| formula | space group | case | measured | theory | energy of formation [eV/atom] |
|---|---|---|---|---|---|
| BiSb3O4Br4 | Amm2 | - | - | r²SCAN+rVV10 | -1.2 |
| YCrGeO5 | Pbam | - | - | HSE06 | -2.6 |
| ZrTi2S | Cmcm | - | - | r2SCAN | -1.0 |
| Au9Ge2O8(NO3) | P1 | - | - | r2SCAN | -0.3 |
| cobalt antimony sulfide (CoSbS) | P213 | - | - | r2SCAN | -0.3 |
| Pd4Au3Zn | I4/mmm | - | - | r2SCAN | -0.2 |
| ErO(NO3) | Aem2 | - | - | r²SCAN+rVV10 | -1.9 |
| Au8Sc7CrS16 | R-3m | - | - | r²SCANh | -1.4 |
| La6As5Se | C2/m | - | - | r2SCAN | -1.9 |
| V2ZnC MAX phase | - | - | - | r2SCAN | -0.4 |
| Cd(NO3)(OH)·H2O | Pbca | - | - | r²SCAN+rVV10 | -0.9 |
| YHf4N | C2/c | - | - | r2SCAN | -0.6 |
| NaTmTe2 | R-3m | - | - | r²SCAN+rVV10 | -1.5 |
| TiFeSb | F-43m | - | - | r2SCAN | -0.4 |
| Y2CuTe | Cmcm | - | - | HSE06 | -0.9 |
| Cu3SbSe4 | I-42m | - | formation enthalpy -178 kJ/mol, or -0.231 eV per atom (at 298 K, by electromotive force measurements) | r2SCAN | -0.2 |
| Zr2Zn3Ga3 | Pmmm | - | - | r2SCAN | -0.5 |
| LaRhIn5 | P4/mmm | - | - | r2SCAN | -0.6 |
| ThIr3 | Pm-3m | - | - | r2SCAN | -0.6 |
| niobium monoxide (NbO) | Pm-3m | no spin | NbO (defect NaCl type, Pm-3m): formation enthalpy -406 kJ/mol | r2SCAN | -2.2 |
| Mn5In2Si | I4/mmm | - | - | r2SCAN | -0.1 |
| Sr3Zn2Ga | C2/c | - | - | r2SCAN | -0.3 |
| PbIn2S4 | Pnma | - | - | r²SCAN+rVV10 | -0.8 |
| Mg15ZnW8O40 | Cm | - | - | r²SCANh | -2.6 |